TaNi2Ge3 [No. 123] | r2SCAN | atomic volume: 14 A^3/atom
GaAl2B2N5 [No. 44], (010)-oriented surface, 14.3 Å film | HSE06 | mean nearest-neighbor separation: 1.669 angstrom | separation of the film's two opposite outermost atomic planes: 12.47 angstrom | minimum atomic pair distance r_min: 1.542 angstrom
SbSeCl [No. 12], nanosheet, 2 layers | HSE06+D3 | calculated bandgap energy: 1.7 eV
Ca2CdI6 [No. 12], nanosheet, 1 layer | r2SCAN+D3(BJ)-ATM | calculated minimum direct energy gap: 3.419 eV
V5Mo [No. 65] | PET-MAD-S 1.6 (machine-learned potential) | enthalpy of formation: -0.1 eV/atom
ordered PbS0.5Se0.5 [No. 69], (100)-oriented surface, 10.6 Å film | r2SCAN+rVV10 | E_vac − E_CBM: 4.3 eV
K2NaSbCl6 [No. 146], Sr(K) defect (site 2 of 2), 1 in 8 | r2SCAN+D3(BJ)-ATM (remark: doubtful: a missing or small moment may come from starting with too little spin, or none) | substitutional energy: -0.1 eV
ordered SnSi1.5Ge1.5C [No. 119], Ga(Si) defect (next to 4 C), 1 in 15 | BEEF-vdW (remark: doubtful: it includes the strain energy of another functional's geometry) | substitutional energy: -1.1 eV
ordered AlP0.25As0.75 [No. 121], neutral Al(P) defect, 64-atom cell, from the pure elements | PBEsol | ΔE_f: 4.2 eV
Na2AgPO4 [No. 121], (100)-oriented surface, 9.6 Å film | r2SCAN | calculated bandgap energy: 1.5 eV
RbAuI4O12 [No. 5] | HSE06 | calculated widest DOS gap near the Fermi level E_F: 3.712 eV | calculated HOMO-LUMO energy gap ΔE_HL: 3.712 eV; vs lab value: band gap = 2.5 eV
Eu2Ir3Pt [R-3m] | PBEsol | atomic volume: 18 A^3/atom
Zr3IrGa5 [P31m], Al substituting for Ga (12-fold site), 1 in 15 | r2SCAN | average DOS within approximately ±0.4 eV of the Fermi level: 0.408 states/eV per atom
ZrCoNiZn [No. 216], (110)-oriented surface, 4.2 Å film | PBEsol (remark: doubtful) | average DOS within approximately ±0.2 eV of the Fermi level: 0.638 states/eV per atom
NbCo5 [F-43m], neutral Co vacancy (6-fold site), 24-atom cell, Nb-rich | r2SCAN (remark: doubtful: it includes the strain energy of another functional's geometry) | ΔE_f: 0.8 eV
Li2CuAgO4 [No. 25] | PBEsol | enthalpy of formation: -0.8 eV/atom
orthorhombic LaGaO3, Ba(La) defect, 1 in 8 | HSE06 (remark: doubtful: the k-mesh, or the interpolation on it, may be too coarse) | calculated widest DOS gap near the Fermi level E_F: 4.830 eV; vs lab value: undoped LaGaO3 (orthorhombic perovskite, Pnma): band gap = 4.4 eV
La2Al2Ge [No. 63], (100)-oriented surface, 8.2 Å film | rMS-RPBEl (remark: doubtful: the cells may differ in a second way, such as a distortion that only some of them made, so their differences needn't come from the stated change) | average DOS within approximately ±0.2 eV of the Fermi level: 0.521 states/eV per atom
Cs3Au2Br [No. 123], (101)-oriented surface, 8.0 Å film | HSE06 | surface formation energy: 0.3 J m⁻²
Au2In [I4/mmm], Pd substituting for Au, 1 in 18 | r2SCAN | average DOS within approximately ±0.4 eV of the Fermi level: 0.312 states/eV per atom
HfSe5 [Cmcm] | BEEF-vdW | atomic volume: 28 A^3/atom
ordered ZrSnS1.5Se2.5 [No. 156] | r2SCAN | calculated widest DOS gap near the Fermi level E_F: 0.638 eV | calculated HOMO-LUMO energy gap ΔE_HL: 0.638 eV
cinnabar CdTe [No. 152], Ni(Cd) defect, 16.7% Ni | optB88-vdW (remark: doubtful: the moment doesn't fit the electron count, so bands are partly filled on this k-mesh) | net magnetic moment of the simulation cell (spin only): 0.657 Bohr magnetons | maximum local spin moment: 0.403 Bohr magnetons
Ir8Cu [No. 139], (110)-oriented surface, 11.4 Å film | BLYP | average DOS within approximately ±0.2 eV of the Fermi level: 1.321 states/eV per atom
Ag2Au6Al [No. 71] | HSE06 (remark: doubtful: the cell and its end members may not have kept one structure) | ΔE_mix vs. I4/mmm Ag8Al and I4/mmm Au8Al: -37.55 meV atom⁻¹
FeSi-type PtAl, In(Pt) defect, 1 in 16 | PBEsol | average DOS within approximately ±0.4 eV of the Fermi level: 0.202 states/eV per atom
Ba2V3O9 [P21], Cl substituting for O (site 9 of 9), 1 in 18 | PBEsol | net magnetic moment of the simulation cell (spin only): 3 Bohr magnetons | maximum local spin moment: 1.160 Bohr magnetons
Sr2NiZn3Ga4 [No. 21], Hg(Ga) defect (site 1 of 3), 1 in 12 | r2SCAN | average DOS within approximately ±0.4 eV of the Fermi level: 0.448 states/eV per atom
Zr3GeO8 [No. 121], Fe(Ge) defect, 1 in 4 | PBEsol | net magnetic moment of the simulation cell (spin only): 4 Bohr magnetons | maximum local spin moment: 2.945 Bohr magnetons
Sn3Ge3Se5Te [No. 156], neutral V(Sn) defect (site 1 of 3), 36-atom cell, from the pure elements | AM05 (remark: doubtful: it includes the strain energy of another functional's geometry) | ΔE_f: 0.7 eV
HfZr3N4O2 [Amm2] | MACE-MPA-0 (machine-learned potential) | Voigt–Reuss–Hill shear modulus: 26.70 GPa | VRH-averaged elastic modulus E: 75.01 GPa | highest Γ-point phonon frequency of the simulation cell: 727.5 cm⁻¹ | ΔE_mix vs. I4/mmm Zr2N2O and I4/mmm Hf2N2O: -5.542 meV atom⁻¹ | Poisson's ratio from the Hill-averaged bulk and shear moduli: 0.405 | polycrystalline P-wave velocity: 5.786 km/s
NbRhPtPd [No. 119], neutral Rh(Nb) defect, 32-atom cell | AM05 | average DOS within approximately ±0.4 eV of the Fermi level: 0.807 states/eV per atom